Computed values

LDA predicts that monoclinic scandium(III) sulfide (Sc2S3) in P21/m, no. 11 has a theoretical smallest valence-to-conduction band gap at the same k-point of 1.379 eV. In the lab, Sc2S3 (Fddd) shows a band gap of 2.8 eV. r²SCAN gives orthorhombic RbKAuAs in Amm2, no. 38 (remark: doubtful) a directional harmonic mean hole mass ⟨1/m_h*⟩⁻¹ of 1.612 m₀. HISS gives BaPt2As in I-42d (at 1.5 GPa) a theoretical band gap of 0.00 eV. r2SCAN+D3(BJ) predicts that tetragonal Cs2NaInBr5Cl in I4mm, no. 107 has a conduction-band effective mass of 0.36 m₀. GGA-PBEsol gives tetragonal divanadium hydride (V2H) in I41/amd, no. 141 a theoretical band gap of 0.00 eV. When VH0.5 (alloy) is measured, the band gap is 0 eV (a metal, no gap). r²SCAN predicts that orthorhombic HgZnSTe in I212121, no. 24 (+1.5% [001] uniaxial strain) has an a-axis lattice constant of 5.887 angstrom, a b of 5.956 angstrom, a length of lattice vector c of 12.31 angstrom, a crystal density of 6.548 g/cc, a mean nearest-neighbor separation of 2.498 angstrom and a min. S–1NN distance of 2.347 angstrom. r²SCAN gives RbK2OCl in P4/mbm a bulk modulus B of 21 GPa. GGA-PBEsol gives Pt2Si in P4/nmm a formation energy of -0.60 eV per atom. In the lab, Pt2Si (I4/mmm) shows a formation enthalpy of -190 kJ/mol (298.15 K, calorimetry).